First-principles data

Task: estimate the r2SCAN+rVV10 result for KSbP<sub>2</sub>S<sub>6</sub> (P2<sub>1</sub>2<sub>1</sub>2<sub>1</sub>, #19).
Answer: magnetic moment 0.00 μB/atom

Q: What does r2SCAN+rVV10 give for CaZnOS (P6<sub>3</sub>mc, #186)?
A: The density is 3.74 g/cm³, the energy above competing phases is 9 meV/atom and the cohesive energy is 4.57 eV/atom.
In experiments on it, the density is 3.66 g/cm³ (hexagonal, calculated from lattice parameters).

Q: What does r2SCAN+rVV10 give for TlBiTi<sub>2</sub>O<sub>6</sub> (P4/mmm, #123)?
A: The magnetic moment is 0.00 μB/atom.

Q: What does HSE06 hybrid DFT give for BaSbO<sub>3</sub> (R-3, #148)?
A: The theoretical band gap is 1.65 eV.
When BaSbO3 (breathing-distorted cubic perovskite, Fm-3m) is measured, the smallest direct gap is 2.54 eV (powder, 300 K, diffuse reflectance spectroscopy).

Task: estimate the HSE06 hybrid DFT result for Sb<sub>2</sub>SeCl (R-3m, #166).
Answer: theoretical band gap 0.00 eV

Q: What does r2SCAN meta-GGA give for AuSn<sub>3</sub>Sb<sub>6</sub> (R-3m, #166)?
A: The mean absorption of a small sphere in water from 700 to 1350 nm is 1.3 μm² per μm³ and the mean absorption of a small sphere in water from 400 to 700 nm is 4.9 μm² per μm³.

Q: What does r2SCAN meta-GGA give for Li<sub>7</sub>O<sub>2</sub>BrCl<sub>2</sub> (I4/mmm, #139)?
A: The density is 2.48 g/cm³, the energy above competing phases is 27 meV/atom and the cohesive energy is 3.67 eV/atom.

Q: What does DD-RSH-CAM with spin-orbit coupling give for NaGeH(OH) (R-3m)?
A: The theoretical excess of the least direct gap over the band gap by DD-RSH-CAM is 0.00 eV.

Task: estimate the HSE06 hybrid DFT result for K<sub>2</sub>Ta<sub>3</sub>Br<sub>9</sub> (C2/m, #12).
Answer: theoretical least direct gap 1.79 eV

Q: What does DD-r2SCANH with spin-orbit coupling give for Ba<sub>2</sub>GeS<sub>3</sub>F<sub>2</sub> (Pnma, #62)?
A: The theoretical band gap is 4.71 eV.

Q: What does a calculation of effective masses (r2SCAN on HSE06's structure, without spin-orbit coupling) give for rock-salt ScN (Fm-3m, #225)?
A: The distance from the holes' edge to the other spin's is 0.00 eV and the mean mass of the heavier carrier in r2SCAN is 0.42 mₑ.

Q: What does Boltzmann equation in PET-OMAD, on a structure that the potential relaxed and DFT didn't give for RbP2N3F2 (Fdd2) (temperature: 300)?
A: The share of the lattice thermal conductivity that is tunnelling between modes at 300 K by the Boltzmann equation in a learned potential is 15 %, the share of the heat-carrying phonons' scattering that is by four-phonon collisions at 300 K by the Boltzmann equation in a learned potential is 14 % and the free path beyond which half of the heat is carried at 300 K by the Boltzmann equation in a learned potential is 4.2 nm.

Task: estimate the r2SCAN meta-GGA result for ordered AgTe<sub>0.25</sub>S<sub>1.75</sub> (P1, #1).
Answer: magnetic moment 0.00 μB/atom

Task: estimate the DD-r2SCANH with spin-orbit coupling result for CsBiO<sub>2</sub> (Pma2, #28).
Answer: theoretical band gap 3.60 eV

Q: What does r2SCAN meta-GGA give for V2BeC2 (R-3m)?
A: The formation energy is -0.49 eV/atom.

Task: estimate the r2SCAN+rVV10 result for K2GaAlTe4 (I-42m).
Answer: formation energy -0.90 eV/atom